Rb2Cr2O7 (C2/c): theory against experiment

### Volume
| source | value | notes |
|---|---|---|
| measured | 17.69 Å³/atom | diffraction |
| PET-OMat-S (machine-learned potential) | 19.37 Å³/atom | calculated |
| r2SCAN+rVV10 | 16.96 Å³/atom | calculated |
| LDA | 16.06 Å³/atom | calculated |
| r²SCAN | 17.76 Å³/atom | calculated |